Computed values

| compound | symmetry | case | method | remark | result | experimental value |
|---|---|---|---|---|---|---|
| In6Se7 | P21/m | -0.8% uniaxial strain along [010] | DFT (r2SCAN) | - | a 9.549 Å; b lattice parameter 4.063 Å; unit-cell parameter c 17.97 Å; calculated density 6.023 g/cm3; ⟨d<sub>NN</sub>⟩ 2.727 Å; shortest bond length from Se to its first coordination sphere 2.656 Å | In6Se7 (P21/m): a = 9.433 Å (on the paper's own axes) |
| HfZrS4 | I-4m2 | at 5 GPa | DFT-PBEsol | - | a 4.965 Å; unit-cell parameter c 10.11 Å; calculated density 5.305 g/cm3; ⟨d<sub>NN</sub>⟩ 2.481 Å; mean bond length between the Zr site and its 6 nearest neighbours 2.490 Å | - |
| orthorhombic barium diiodide | No. 62 | - | PBE+D3(BJ) | - | a 8.808 Å; b lattice parameter 5.271 Å; unit-cell parameter c 10.63 Å; calculated density 5.263 g/cm3; ⟨d<sub>NN</sub>⟩ 3.489 Å; minimum pair distance r<sub>min</sub> around Ba sites 3.429 Å | a = 8.922, b = 5.304, c = 10.695 Å (quoted from Brackett et al., on the paper's own axes), density = 5.15 g/cm³ (C23) |
| Ba<sub>2</sub>TiTaO<sub>6</sub> | No. 123 | - | DFT-PBEsol | - | a 5.713 Å; unit-cell parameter c 4.043 Å; calculated density 7.542 g/cm3; ⟨d<sub>NN</sub>⟩ 2.182 Å; shortest bond length from O to its first coordination sphere 2.009 Å; distance from O to its farthest first-shell neighbor 2.031 Å | - |
| Mn<sub>5</sub>FeSn<sub>2</sub> | No. 38 | at 15 GPa | DFT-PBEsol | - | a 4.136 Å; b lattice parameter 5.231 Å; unit-cell parameter c 9.059 Å; calculated density 9.623 g/cm3; ⟨d<sub>NN</sub>⟩ 2.449 Å | - |
| HfTiS4 | P-4m2 | at 16 GPa | DFT-PBE | - | a 4.147 Å; unit-cell parameter c 5.969 Å; calculated density 5.736 g/cm3; ⟨d<sub>NN</sub>⟩ 2.418 Å; shortest bond length from Hf to its first coordination sphere 2.452 Å; distance from Hf to its farthest first-shell neighbor 2.452 Å | - |
| Ga<sub>4</sub>As<sub>3</sub>Bi | No. 25 | (001) in-plane biaxial strain of -1.5% | DFT (r2SCAN) | - | a 4.058 Å; b lattice parameter 8.136 Å; unit-cell parameter c 5.911 Å; calculated density 6.063 g/cm3; ⟨d<sub>NN</sub>⟩ 2.479 Å; shortest bond length from As to its first coordination sphere 2.436 Å | - |
| MnP-type iridium monosilicide | No. 62 | at 5 GPa | DFT (r2SCAN) | - | a 5.529 Å; b lattice parameter 3.201 Å; unit-cell parameter c 6.271 Å; calculated density 13.18 g/cm3; ⟨d<sub>NN</sub>⟩ 2.399 Å; shortest bond length from Si to its first coordination sphere 2.399 Å | IrSi (Pnma) at ambient pressure: density = 13.1 g/cm³; IrSi (Pnma): a = 5.558, b = 3.211, c = 6.273 Å (diffraction, on the paper's own axes) |
| Fe3NiB2 | Fmm2 | +1% biaxial strain in the (001) plane | DFT (LDA) | - | a 4.133 Å; b lattice parameter 6.999 Å; unit-cell parameter c 6.962 Å; calculated density 8.174 g/cm3; ⟨d<sub>NN</sub>⟩ 2.097 Å; shortest bond length from Fe to its first coordination sphere 2.110 Å | - |
| NiAs-type chromium monoantimonide | - | initial structure: P63/mmc | DFT-PBE | - | a 4.015 Å; unit-cell parameter c 5.860 Å; calculated density 7.054 g/cm3; ⟨d<sub>NN</sub>⟩ 2.742 Å; minimum pair distance r<sub>min</sub> around Cr sites 2.742 Å | a = 4.118, c = 5.471 Å (NiAs type), density = 7.11 g/cm³ |
| ordered Sn<sub>0.1</sub>Si<sub>0.9</sub> | No. 8 | - | DFT-PBE | - | a 13.08 Å; b lattice parameter 3.945 Å; unit-cell parameter c 9.676 Å; calculated density 2.834 g/cm3; ⟨d<sub>NN</sub>⟩ 2.388 Å; β (conventional cell) 119.3 ° | - |
| Ni4Hf4Ge7 | I4/mmm | - | DFT-PBE | - | a 13.23 Å; unit-cell parameter c 5.267 Å | - |
| In<sub>2</sub>NP | No. 26 | uniaxially strained by -1% along [100] | DFT-PBEsol | - | a 3.791 Å; b lattice parameter 6.673 Å; unit-cell parameter c 6.276 Å; calculated density 5.744 g/cm3; ⟨d<sub>NN</sub>⟩ 2.264 Å; shortest bond length from In to its first coordination sphere 2.173 Å | - |
| wurtzite aluminium arsenide | - | - | DFT (LDA) | - | a 3.982 Å; unit-cell parameter c 6.547 Å; calculated density 3.764 g/cm3; ⟨d<sub>NN</sub>⟩ 2.442 Å; shortest bond length from As to its first coordination sphere 2.442 Å; distance from As to its farthest first-shell neighbor 2.451 Å | AlAs (zincblende, F-43m): density = 3.76 g/cm³ (calculated from lattice parameter) |
| zinc monoselenide | - | uniaxially strained by +2% along [111] | DFT-PBEsol | - | a 5.658 Å; calculated density 5.295 g/cm3; ⟨d<sub>NN</sub>⟩ 2.446 Å; shortest bond length from Se to its first coordination sphere 2.446 Å; distance from Se to its farthest first-shell neighbor 2.463 Å; average strain perpendicular to the loading direction -0.478 % | unstrained ZnSe (F-43m): a = 5.67 Å (298 K); unstrained ZnSe (zincblende, F-43m): density = 5.261 g/cm³ |
| Mn3Ag2Zn5 | P4/mmm | - | DFT-PBEsol | - | a 2.763 Å; unit-cell parameter c 17.96 Å; calculated density 8.566 g/cm3; ⟨d<sub>NN</sub>⟩ 2.632 Å | - |
| willemite-II Si3N4 | I-43d | -0.75% uniaxial strain along [111] | DFT-PBEsol | - | a 6.446 Å; calculated density 3.479 g/cm3; ⟨d<sub>NN</sub>⟩ 1.743 Å; shortest bond length from N to its first coordination sphere 1.742 Å; distance from N to its farthest first-shell neighbor 1.748 Å; average strain perpendicular to the loading direction 0.141 % | unstrained Si3N4 (phase not stated): density = 3.2 g/cm³ |
| ordered Zr<sub>0.6</sub>Ti<sub>0.4</sub>N | No. 12 | - | DFT (r2SCAN) | - | a 10.48 Å; b lattice parameter 3.159 Å; unit-cell parameter c 7.740 Å; calculated density 6.545 g/cm3; ⟨d<sub>NN</sub>⟩ 2.175 Å; β (conventional cell) 119.6 ° | - |
| ZrWO<sub>5</sub> | No. 107 | at 6 GPa | DFT-PBEsol | - | a 5.278 Å; unit-cell parameter c 9.347 Å; calculated density 4.529 g/cm3; ⟨d<sub>NN</sub>⟩ 1.849 Å; shortest bond length from Zr to its first coordination sphere 1.963 Å; distance from Zr to its farthest first-shell neighbor 1.995 Å | - |
| Nb<sub>2</sub>AlC MAX phase | - | (11-20) in-plane biaxial strain of -0.8% | DFT-PBEsol | - | a 3.076 Å; unit-cell parameter c 13.73 Å; calculated density 6.592 g/cm3; ⟨d<sub>NN</sub>⟩ 2.326 Å; shortest bond length from C to its first coordination sphere 2.157 Å; distance from C to its farthest first-shell neighbor 2.168 Å | unstrained Nb2AlC (MAX phase, P63/mmc): a = 3.1, c = 13.8 Å; unstrained Nb2AlC (P63/mmc): density = 6.44 g/cm³ (ceramic) |
| CsHgAs<sub>3</sub>O<sub>6</sub> | No. 146 | - | DFT (r2SCAN) | doubtful | a 9.801 Å; mean bond length between the Hg site and its 3 nearest neighbours 2.420 Å | - |
| Li<sub>2</sub>MgSb<sub>2</sub>O<sub>7</sub> | No. 139 | at 6 GPa | DFT-PBE | - | a 3.892 Å; unit-cell parameter c 17.71 Å; calculated density 4.875 g/cm3; ⟨d<sub>NN</sub>⟩ 2.010 Å; shortest bond length from O to its first coordination sphere 1.921 Å; distance from O to its farthest first-shell neighbor 2.022 Å | - |
| Cr<sub>3</sub>MnSi<sub>4</sub> | No. 146 | (0001) in-plane biaxial strain of -1.6% | DFT (LDA) | - | a 6.273 Å; unit-cell parameter c 7.846 Å; calculated density 6.024 g/cm3; ⟨d<sub>NN</sub>⟩ 2.253 Å; shortest bond length from Cr to its first coordination sphere 2.257 Å; distance from Cr to its farthest first-shell neighbor 2.794 Å | - |
| LiFe2Ga3O8 | Pmna | - | PBE+U | - | a 5.954 Å; b lattice parameter 5.898 Å; unit-cell parameter c 8.361 Å | - |
| NaAgLi<sub>2</sub>H<sub>8</sub>N<sub>4</sub> | No. 5 | uniaxially strained by +3.6% along [001] | DFT-PBEsol | - | a 7.900 Å; unit-cell parameter c 5.554 Å; calculated density 2.226 g/cm3; ⟨d<sub>NN</sub>⟩ 1.308 Å; shortest bond length from N to its first coordination sphere 1.031 Å; distance from N to its farthest first-shell neighbor 1.040 Å | - |
| Ag2In2Sn | Cm | +2% biaxial strain in the (100) plane | DFT-PBEsol | - | a 9.813 Å; b lattice parameter 4.375 Å; unit-cell parameter c 6.895 Å; calculated density 8.719 g/cm3; ⟨d<sub>NN</sub>⟩ 3.005 Å; shortest bond length from In to its first coordination sphere 2.974 Å | - |
| hexagonal GeSb4Te7 | P-3m1 | - | rev-vdW-DF2 | - | a 4.304 Å; unit-cell parameter c 23.65 Å; calculated density 6.358 g/cm3; ⟨d<sub>NN</sub>⟩ 3.033 Å; shortest bond length from Ge to its first coordination sphere 3.003 Å; distance from Ge to its farthest first-shell neighbor 3.003 Å | a = 4.21, c = 23.65 Å (hexagonal), density = 6.503 g/cm³ (trigonal, calculated from lattice parameters) |
| TiSn<sub>2</sub>S<sub>3</sub>Se<sub>3</sub> | - | 2D form | DFT (r2SCAN) | - | a 6.423 Å; ⟨d<sub>NN</sub>⟩ 2.532 Å; z<sub>max</sub> − z<sub>min</sub> of the atomic positions 2.944 Å | - |
| Eu<sub>2</sub>Rh<sub>5</sub>Si<sub>4</sub> | No. 69 | - | PBE+U | - | a 5.730 Å; b lattice parameter 10.03 Å; unit-cell parameter c 13.72 Å | - |
| CsScBr2Cl | P4/mmm | - | DFT-PBEsol | - | a 5.361 Å; unit-cell parameter c 5.051 Å; calculated density 4.268 g/cm3; ⟨d<sub>NN</sub>⟩ 2.819 Å; shortest bond length from Sc to its first coordination sphere 2.526 Å; distance from Sc to its farthest first-shell neighbor 2.681 Å | - |
| Fe2Co2Al2O9 | Pbam | - | PBE+U | - | a 7.696 Å; b lattice parameter 7.781 Å; unit-cell parameter c 5.968 Å | - |
| Zn<sub>3</sub>PSb | No. 25 | (001) in-plane biaxial strain of +1.2% | DFT-PBEsol | - | a 3.998 Å; b lattice parameter 4.219 Å; unit-cell parameter c 6.172 Å; calculated density 5.565 g/cm3; ⟨d<sub>NN</sub>⟩ 2.501 Å; shortest bond length from Sb to its first coordination sphere 2.656 Å | - |